Calculated properties

According to HSE06, Fe2Pt (space group Cmmm, #65) (constrained to the Fe2Co lattice) has a magnetic moment of 2.21 μ_B/atom. According to vdW-DF-cx, Mn2FeZn (space group P4/mmm, #123) has a magnetic moment of 1.53 μ_B/atom. At the WC level, Cu3Au-type VPt3 (+3% uniaxial deformation along [001], cell otherwise fixed) shows a magnetic moment of 0.32 μ_B/atom. Measurements on unstrained VPt3 (Pm-3m) find a saturation moment per atom of 0.025 μB (4.2 K, high-field magnetization to 150 kOe). At the PBEsol level, MnCo2Bi (space group Immm, #71) shows a magnetic moment of 1.50 μ_B/atom.